Simulation summary

PET-MAD-S 1.6 (machine-learned potential) predicts that trigonal GeSi$_{4}$C$_{5}$ [P3m1] has a C$_{44}$ of 146.5 GPa.
PET-OMat-S (machine-learned potential) predicts that tetragonal TiNbRuCo [P4mm] has a C$_{44}$ of 77.76 GPa, a ν$_{VRH}$ of 0.327, a polycrystalline longitudinal elastic wave velocity v$_{l}$ of 5.771 km/s, a v$_{t}$ (polycrystal) of 2.925 km/s and a θ$_{D}$ from elastic constants of 398.5 K.
MACE-MPA-0 (machine-learned potential) gives wurtzite CuCl [P6$_{3}$mc] a C$_{44}$ of 8.82 GPa, a ν$_{VRH}$ of 0.383, a polycrystalline longitudinal elastic wave velocity v$_{l}$ of 3.462 km/s, a v$_{t}$ (polycrystal) of 1.509 km/s and a θ$_{D}$ from elastic constants of 186.7 K. As measured, CuCl (sphalerite, F-43m) has a Debye temperature of 240 K (300 K). As measured, CuCl (zincblende, F-43m) has a Poisson's ratio of 0.396 (Hill average from single-crystal stiffnesses, ultrasonic pulse), a longitudinal speed of sound of 3.512 km/s (Hill average from single-crystal stiffnesses, ultrasonic pulse) and a transverse speed of sound of 1.456 km/s (Hill average from single-crystal stiffnesses, ultrasonic pulse).
MACE-MPA-0 (machine-learned potential) gives trigonal LaScAl$_{2}$O$_{6}$ [P$\bar{3}$m1] a C$_{44}$ of 121.3 GPa.
SevenNet-0 (machine-learned potential) gives rhombohedral KAsO$_{2}$ [R$\bar{3}$m] a C$_{44}$ of 33.03 GPa, a ν$_{VRH}$ of 0.298, a polycrystalline longitudinal elastic wave velocity v$_{l}$ of 5.939 km/s, a v$_{t}$ (polycrystal) of 3.184 km/s and a θ$_{D}$ from elastic constants of 434.9 K.
GGA-PBEsol gives rock-salt NbN a C$_{44}$ of 85.50 GPa, a ν$_{VRH}$ of 0.311, a polycrystalline longitudinal elastic wave velocity v$_{l}$ of 7.923 km/s, a v$_{t}$ (polycrystal) of 4.153 km/s and a θ$_{D}$ from elastic constants of 631.8 K. When it is measured, the C44 is 117 GPa (295 K, neutron scattering), the Poisson's ratio is 0.26 (sound velocity) and the Debye temperature is 363 K (calorimetric, heat capacity). When NbN (hexagonal epsilon-NbN, P63/mmc) is measured, the longitudinal speed of sound is 8.77 km/s (ceramic, 300 K, ultrasonic interferometry) and the transverse speed of sound is 4.91 km/s (ceramic, 300 K, ultrasonic interferometry).
GGA-PBEsol gives trigonal GaBP$_{2}$ [P3m1] a C$_{44}$ of 62.28 GPa, a ν$_{VRH}$ of 0.228, an empirically estimated Vickers hardness of 11.08 GPa, a polycrystalline longitudinal elastic wave velocity v$_{l}$ of 7.399 km/s, a v$_{t}$ (polycrystal) of 4.394 km/s and a θ$_{D}$ from elastic constants of 580.1 K.
MEAM (force field) predicts that trigonal Co$_{6}$Pd [P$\bar{3}$m1] has a C$_{44}$ of 82.31 GPa.
optB86b-vdW predicts that cubic Co$_{2}$P [Fm$\bar{3}$m] has a C$_{44}$ of 93.05 GPa, a ν$_{VRH}$ of 0.288, a polycrystalline longitudinal elastic wave velocity v$_{l}$ of 7.251 km/s, a v$_{t}$ (polycrystal) of 3.955 km/s and a θ$_{D}$ from elastic constants of 585.9 K.
Stillinger-Weber (force field) gives hexagonal CdTe a C$_{44}$ of 18.22 GPa, a ν$_{VRH}$ of 0.298, a polycrystalline longitudinal elastic wave velocity v$_{l}$ of 3.436 km/s, a v$_{t}$ (polycrystal) of 1.844 km/s and a θ$_{D}$ from elastic constants of 189.3 K. In experiments on CdTe (F-43m), the Debye temperature is 158 K. In experiments on CdTe (zincblende, F-43m), the Poisson's ratio is 0.41, the longitudinal speed of sound is 3.35 km/s and the transverse speed of sound is 1.7 km/s (300 K).
PET-OMat-S (machine-learned potential) predicts that rhombohedral In$_{2}$ClBr [R$\bar{3}$m] has a C$_{44}$ of 9.27 GPa, a ν$_{VRH}$ of 0.360, a polycrystalline longitudinal elastic wave velocity v$_{l}$ of 2.446 km/s, a v$_{t}$ (polycrystal) of 1.145 km/s and a θ$_{D}$ from elastic constants of 116.6 K.
SevenNet-0+D3(BJ) (machine-learned potential) gives K3NaSe2O8 [P-3m1] (on the lattice of K3NaS2O8) a C$_{44}$ of 19.22 GPa, a ν$_{VRH}$ of 0.297, a polycrystalline longitudinal elastic wave velocity v$_{l}$ of 4.985 km/s, a v$_{t}$ (polycrystal) of 2.678 km/s and a θ$_{D}$ from elastic constants of 364.2 K.
MACE-MPA-0 (machine-learned potential) gives trigonal B$_{5}$AlN$_{5}$P [P3m1] a C$_{44}$ of 141.6 GPa.
revPBE+D3(BJ) predicts that rhombohedral MgSnN$_{2}$ [R3m] has a C$_{44}$ of 42.12 GPa.
SevenNet-l3i5 (machine-learned potential) predicts that tetragonal PbGe$_{3}$ [P$\bar{4}$m2] has a C$_{44}$ of 14.98 GPa, a ν$_{VRH}$ of 0.374, a polycrystalline longitudinal elastic wave velocity v$_{l}$ of 3.311 km/s, a v$_{t}$ (polycrystal) of 1.486 km/s and a θ$_{D}$ from elastic constants of 163.7 K.
GFN1-xTB (tight binding) predicts that CuAu-ordered Ga2PAs [P-4m2] (on the lattice of Al2PAs) has a C$_{44}$ of 49.50 GPa, a ν$_{VRH}$ of 0.320, a polycrystalline longitudinal elastic wave velocity v$_{l}$ of 5.475 km/s, a v$_{t}$ (polycrystal) of 2.815 km/s and a θ$_{D}$ from elastic constants of 337.8 K.
PET-OMat-S (machine-learned potential) predicts that HfMoCN [P3m1] has a C$_{44}$ of 137.8 GPa, a ν$_{VRH}$ of 0.243, a polycrystalline longitudinal elastic wave velocity v$_{l}$ of 6.863 km/s, a v$_{t}$ (polycrystal) of 4.000 km/s and a θ$_{D}$ from elastic constants of 590.2 K.
MACE-MPA-0 (machine-learned potential) predicts that trigonal HfW$_{2}$MoN$_{4}$ [P$\bar{3}$m1] has a C$_{44}$ of 169.3 GPa, a ν$_{VRH}$ of 0.300, a polycrystalline longitudinal elastic wave velocity v$_{l}$ of 6.454 km/s, a v$_{t}$ (polycrystal) of 3.447 km/s and a θ$_{D}$ from elastic constants of 522.6 K.
GGA-PBE predicts that wurtzite InAs [P6$_{3}$mc] (remark: doubtful) has a C$_{44}$ of 19.87 GPa, a ν$_{VRH}$ of 0.290, an empirically estimated Vickers hardness of 3.568 GPa, a polycrystalline longitudinal elastic wave velocity v$_{l}$ of 3.892 km/s, a v$_{t}$ (polycrystal) of 2.116 km/s and a θ$_{D}$ from elastic constants of 226.6 K. Measurements on InAs (F-43m) find a Poisson's ratio of 0.282 (isotropic average of measured elastic constants), a microindentation hardness of 380 kgf/mm², or 3.73 GPa, a longitudinal speed of sound of 4.35 km/s, a transverse speed of sound of 2.35 km/s and a Debye temperature of 249 K (bulk value).
MACE-MPA-0 (machine-learned potential) predicts that tetragonal Nb$_{3}$Fe$_{3}$Ga$_{2}$C$_{2}$ [P$\bar{4}$m2] has a C$_{44}$ of 55.72 GPa.
Stillinger-Weber (force field) predicts that trigonal Cd$_{3}$HgZn$_{2}$Te$_{6}$ [P3m1] has a C$_{44}$ of 15.94 GPa, a ν$_{VRH}$ of 0.319, a polycrystalline longitudinal elastic wave velocity v$_{l}$ of 3.406 km/s, a v$_{t}$ (polycrystal) of 1.755 km/s and a θ$_{D}$ from elastic constants of 184.4 K.
revPBE+D3 predicts that InTe [P-6m2] has a C$_{44}$ of 14.96 GPa.
rigid-ion Morse (force field) gives trigonal CaZn$_{5}$O$_{6}$ [P31m] a C$_{44}$ of 36.79 GPa, a ν$_{VRH}$ of 0.391, a polycrystalline longitudinal elastic wave velocity v$_{l}$ of 5.833 km/s, a v$_{t}$ (polycrystal) of 2.464 km/s and a θ$_{D}$ from elastic constants of 357.2 K.
GFN1-xTB (tight binding) predicts that trigonal InGa$_{4}$AlN$_{6}$ [P3m1] has a C$_{44}$ of 36.94 GPa.
SevenNet-0 (machine-learned potential) predicts that rhombohedral In$_{2}$GaAlO$_{6}$ [R3] has a C$_{44}$ of 62.34 GPa, a ν$_{VRH}$ of 0.324, a polycrystalline longitudinal elastic wave velocity v$_{l}$ of 6.523 km/s, a v$_{t}$ (polycrystal) of 3.329 km/s and a θ$_{D}$ from elastic constants of 495.8 K.
Stillinger-Weber (force field) gives trigonal Hg$_{2}$SeTe [P3m1] (lattice fixed to that of Cd$_{2}$SeTe) a C$_{44}$ of 14.61 GPa, a ν$_{VRH}$ of 0.346, a polycrystalline longitudinal elastic wave velocity v$_{l}$ of 2.881 km/s, a v$_{t}$ (polycrystal) of 1.397 km/s and a θ$_{D}$ from elastic constants of 149.2 K.
PET-OMAD-S+D3(BJ) (machine-learned potential) predicts that rhombohedral AsScSeTe$_{2}$ [R3m] has a C$_{44}$ of 56.94 GPa and a ν$_{VRH}$ of 0.256.
SevenNet-l3i5 (machine-learned potential) predicts that rhombohedral Li$_{2}$TaNbO$_{6}$ [R$\bar{3}$] has a C$_{44}$ of 95.80 GPa, a ν$_{VRH}$ of 0.244, a polycrystalline longitudinal elastic wave velocity v$_{l}$ of 6.593 km/s, a v$_{t}$ (polycrystal) of 3.838 km/s and a θ$_{D}$ from elastic constants of 569.4 K.
GGA-PBE predicts that face-centered cubic Ru has a C$_{44}$ of 240.8 GPa, a ν$_{VRH}$ of 0.252, a polycrystalline longitudinal elastic wave velocity v$_{l}$ of 6.741 km/s, a v$_{t}$ (polycrystal) of 3.879 km/s and a θ$_{D}$ from elastic constants of 534.3 K. When Ru (P63/mmc) is measured, the longitudinal speed of sound is 6530 m/s, the transverse speed of sound is 3.93 km/s (single crystal, 295 K) and the Debye temperature is 600 K (0 K). When Ru (hcp, P63/mmc) is measured, the Poisson's ratio is 0.25.
CHGNet 0.3.0 (machine-learned potential) predicts that stishovite (SiO$_{2}$) [P4$_{2}$/mnm] has a C$_{44}$ of 195.6 GPa, a ν$_{VRH}$ of 0.209, a polycrystalline longitudinal elastic wave velocity v$_{l}$ of 9.936 km/s, a v$_{t}$ (polycrystal) of 6.027 km/s and a θ$_{D}$ from elastic constants of 989.9 K. As measured, it has a C44 of 252 GPa (stishovite (rutile structure), 298 K), a Poisson's ratio of 0.217 (single crystal, Hill average of measured single-crystal constants), a longitudinal speed of sound of 11.92 km/s (stishovite, 300 K), a transverse speed of sound of 7.174 km/s (polycrystal, ultrasonic) and a Debye temperature of 1183 K (single crystal, from elastic constants, mean sound speed from measured single-crystal elastic constants).
Stillinger-Weber (force field) predicts that Zn2SeTe [R3m] has a C$_{44}$ of 28.31 GPa, a ν$_{VRH}$ of 0.316, a polycrystalline longitudinal elastic wave velocity v$_{l}$ of 4.724 km/s, a v$_{t}$ (polycrystal) of 2.448 km/s and a θ$_{D}$ from elastic constants of 276.7 K.
GGA-PBEsol predicts that body-centered cubic Na has a C$_{44}$ of 6.48 GPa and a ν$_{VRH}$ of 0.338. Measurements on it find a C44 of 4.3 GPa and a Poisson's ratio of 0.342 (bcc).